[PET-MAD-S 1.6 (machine-learned potential)] orthorhombic TiLaO₃ (Pnma): volume per atom = 12 A^3/atom; vs lab value: volume 12.52 Å³/atom (diffraction)